crystal	space group	system	method	remark	result	experiment
RbO	Immm, no. 71	-	MACE-MPA-0 (machine-learned potential)	-	cell volume per atom 23.1 Å^3/atom	-
AlIn7P6As2	C2	-	PET-MAD-S 1.6+D3(BJ) (machine-learned potential)	-	incompressibility 66 GPa	-
HfZr3Se2S6	C2, no. 5	-	r²SCAN	-	CBM effective mass 0.23 m₀	-
Cu2NI	C2, no. 5	-	RPBE	-	formation enthalpy 0.45 eV atom⁻¹	-
CdPbO2 (010)	P21/m, no. 11	d_slab = 6.0 Å	HSE06@PBE	-	calculated energy gap 3.06 eV	-
NbW3	Cmmm, no. 65	-	PET-MAD-S 1.6 (machine-learned potential)	-	Voigt–Reuss–Hill shear modulus 99.84 GPa; isotropic Young's modulus in the Voigt–Reuss–Hill (VRH) scheme 256.7 GPa; Poisson's ratio (Hill) 0.285; longitudinal wave velocity of the polycrystalline aggregate 4.521 km s⁻¹; transverse elastic wave velocity in the polycrystal 2.477 km s⁻¹; Debye temperature ΘD from the average sound velocity 323.4 K	-
NiPdSi2	Pmn21	-	PBEsol	-	cell volume per atom 13.3 Å^3/atom	-
Mg2CdZn3Se6	P31m, no. 157	-	LDA	-	hole effective mass mh* harmonically averaged over directions 0.310 m₀; Voigt–Reuss–Hill shear modulus 20.74 GPa; isotropic Young's modulus in the Voigt–Reuss–Hill (VRH) scheme 55.81 GPa; frequency of the highest optical mode at Γ in the computed cell 308.1 cm^-1; energy of mixing ΔE_mix (reference states: MgZnSe2 and CdZnSe2, both in space group P3m1) -0.746 meV/atom	-
fergusonite lutetium tantalate	C2/c, no. 15	Nb-on-Ta substitution, 1-in-4 replacement	PBEsol	-	a-axis length 6.893 Å; unit-cell edge length b 10.79 Å; lattice constant c 5.019 Å; mean dopant–neighbour distance over the 4 closest atoms 1.898 Å; relative change in volume per atom -0.070 %	-
titanium monoselenide (001)	Pnma, no. 62	d_slab = 12.5 Å	PBE	doubtful: this method may have relaxed the cell to another structure than the given one	work function Φ 3.97 eV	-
Hf2TaS5Se	Cm, no. 8	sheet, thickness of 2 layers	PBE+D3(BJ)	-	average nearest-neighbor distance 2.507 Å; height difference Δz between the highest and lowest atoms 9.061 Å; average interlayer distance d 5.865 Å	-
Hf2Zr2S5Se3	Cm, no. 8	-	r²SCAN	-	calculated Eg^dir 0.743 eV	-
tetragonal zirconium trialuminide	-	Hf-on-Zr substitution, x_Hf = 10%	RPBE	-	D(E) averaged from about 0.4 eV below to about 0.4 eV above EF 0.275 states/eV per atom	-
Zn4Si3GeN8	P1, no. 1	neutral vacant N site (site 2 of 8), 32-atom host supercell, chemical potentials taken from the elemental phases	r²SCAN	-	defect formation energy 4.42 eV	-
Ga3AsSb2 (100)	I-4m2, no. 119	d_slab = 6.3 Å	SCAN	doubtful: it includes the strain energy of another functional's geometry	specific surface energy 0.63 J m-2	-
SnGeSiN4	Cm, no. 8	Sb-on-Sn substitution, 1-in-4 replacement	PBEsol	-	a-axis length 10.18 Å; unit-cell edge length b 5.994 Å; lattice constant c 5.884 Å; mean dopant–neighbour distance over the 6 closest atoms 2.089 Å; relative change in volume per atom 0.709 %	-
CuAu-I-type Ga2SbAs	-	In-on-Ga substitution, 1-in-16 replacement	PBE	-	substitution energy 0.24 eV	-
In3P2As	I-4m2, no. 119	neutral vacant In site (next to 4 P), 30-atom host supercell, chemical potentials taken from the elemental phases	SevenNet-l3i5+D3(BJ) (machine-learned potential)	-	defect formation energy 2.92 eV	-
alpha-cristobalite silica (001)	P41212, no. 92	d_slab = 5.2 Å	HSE06@PBE	-	calculated Eg^dir 5.264 eV	bulk SiO2 (P42/mnm): optical gap 8.75 eV (single crystal, 290 K, optical absorption threshold)
hcp ruthenium (10-10)	P63/mmc, no. 194	d_slab = 4.6 Å	LDA	-	D(E) averaged from about 0.2 eV below to about 0.2 eV above EF 1.423 states/eV per atom	-
FeCoB2	-	(010) film, about 8 Å thick (on the ordered crystal's own axes), with Mn for the outermost Fe	PBEsol	-	average nearest-neighbor distance 1.917 Å; height difference Δz between the highest and lowest atoms 6.913 Å; nearest-neighbor distance between a substituted site and the rest of the film 2.097 Å	-
Al8As7Bi	Pmm2	-	PBE	-	calculated largest eigenvalue gap in the neighborhood of the Fermi level 0.585 eV; calculated energy of the lowest unoccupied state relative to the highest occupied state 0.585 eV	-
Fe7CoNi6	P4/mmm	-	PET-OMat-S (machine-learned potential)	-	Voigt–Reuss–Hill shear modulus 76.69 GPa; isotropic Young's modulus in the Voigt–Reuss–Hill (VRH) scheme 199.1 GPa; elastic stiffness coefficient c11 308.3 GPa; elastic stiffness coefficient c12 32.98 GPa; elastic stiffness coefficient c13 136.5 GPa; elastic stiffness coefficient c33 258.4 GPa	-
RuO2	P42/mnm	(100) surface, 4.5 Å film	PBEsol	-	specific surface energy 1.71 J m-2	-